With PBEsol, we obtain for CrCoAs (space group #129) (under biaxial strain of +3% in the (001) plane) a magnetization M of 0.73 Bohr magnetons per atom. Calculations on CoNi3Cu8 (space group Pm-3m) (-2.4% biaxial strain in the (110) plane) with PBE yield a magnetization M of 0.14 Bohr magnetons per atom. Calculations on CdFeSeTe (space group #47) (with the lattice vectors of CdFeSTe) with PBE yield a magnetization M of 0.00 Bohr magnetons per atom. With PBE, we obtain for Sr3V4In (space group #140) a magnetization M of 0.00 Bohr magnetons per atom. Calculations on EuBaHfTiO6 (space group F-43m) (-3% biaxial strain in the (001) plane, other dimensions held) with r2SCAN yield a magnetization M of 0.70 Bohr magnetons per atom. With LDA, we obtain for WReS2Se2 (space group #156) a magnetization M of 0.00 Bohr magnetons per atom. Calculations on AgCoNbO4 (space group P4322) with r2SCAN yield a magnetization M of 0.00 Bohr magnetons per atom. With PBE+D3(BJ), we obtain for BiVS2Se2 (space group #156) a magnetization M of 0.14 Bohr magnetons per atom. Calculations on HfCrN2 (space group #156) with r2SCAN (remark: not the ground state) yield a magnetization M of 0.67 Bohr magnetons per atom. With PBEsol, we obtain for Sr3CuFe2O6 (space group #123) a magnetization M of 0.53 Bohr magnetons per atom. With PBEsol, we obtain for InSbNi2O6 (space group #146) (under biaxial strain of +2% in the (0001) plane) a magnetization M of 0.00 Bohr magnetons per atom. When Co (Im-3m) is measured, the saturation moment per atom is 1.41 μB (bcc). With PBE, we obtain for bcc Co a magnetization M of 1.76 Bohr magnetons per atom. With PBE, we obtain for V4CoB2Ge (space group #140) a magnetization M of 0.10 Bohr magnetons per atom. Calculations on CaMnF4 (space group #140) with PBE+U yield a magnetization M of 0.00 Bohr magnetons per atom. Calculations on Li2NiZrO4 (space group #12) with LDA yield a magnetization M of 0.25 Bohr magnetons per atom. With PBE, we obtain for Sr2TiCrO6 (space group #123) (under biaxial strain of -0.75% in the (001) plane) a magnetization M of 0.20 Bohr magnetons per atom. Experiment gives CePdGa6 (P4/mmm) a saturation moment per atom of 0.1375 μB (layered tetragonal, single crystal, in a saturating field, 2 K, SQUID magnetization). Calculations on CePdGa6 (space group P4/mmm) with PBE yield a magnetization M of 0.07 Bohr magnetons per atom. Calculations on Pr2NiTiO6 (space group #225) (P = 12 GPa) with RPBE+U yield a magnetization M of 0.60 Bohr magnetons per atom. With rSCAN, we obtain for HfTi2VO8 (space group #35) a magnetization M of 0.08 Bohr magnetons per atom. Calculations on Li2MnNbO4 (space group #74) ((010)-plane biaxial strain: +1.5%, cell clamped out of plane) with PBE yield a magnetization M of 0.59 Bohr magnetons per atom. Calculations on MnFeGe4 (space group #97) (under biaxial strain of -2% in the (100) plane) with PBE yield a magnetization M of 0.43 Bohr magnetons per atom. With SCAN, we obtain for Cs2MnTe2 (space group #72) (-4.5% [010] uniaxial strain) a magnetization M of 1.00 Bohr magnetons per atom. Calculations on CoSnN2 (space group #156) with BLYP yield a magnetization M of 0.50 Bohr magnetons per atom. Calculations on Mn4Ir3RhSi4 (space group Pm) (-2.4% uniaxial strain along [010], other dimensions held) with PBE yield a magnetization M of 1.14 Bohr magnetons per atom. With LDA (VWN), we obtain for LuFe6Ge3Si3 (space group #187) a magnetization M of 0.47 Bohr magnetons per atom. Calculations on Cr3FeO6 (space group #146) ((0001)-plane biaxial strain: -3%, cell clamped out of plane) with PBE yield a magnetization M of 0.20 Bohr magnetons per atom. Calculations on BaCo2HfO6 (space group #167) with PBE+U yield a magnetization M of 0.00 Bohr magnetons per atom. With PBE, we obtain for Fe2Co4CdSi (space group R-3m) (on the lattice of Fe2Co4ZnSi) a magnetization M of 1.25 Bohr magnetons per atom. Calculations on ScMo4Cr2O17 (space group #164) with PBE+U yield a magnetization M of 0.00 Bohr magnetons per atom. Calculations on WMoCo6 (space group #187) (P = 5 GPa) with PBEsol yield a magnetization M of 0.18 Bohr magnetons per atom. Calculations on alpha-NaVO3 (space group #15) with r2SCAN yield a magnetization M of 0.00 Bohr magnetons per atom. Calculations on CoTi (space group Pm-3m) with SCAN (remark: not the ground state; doubtful) yield a magnetization M of 0.45 Bohr magnetons per atom.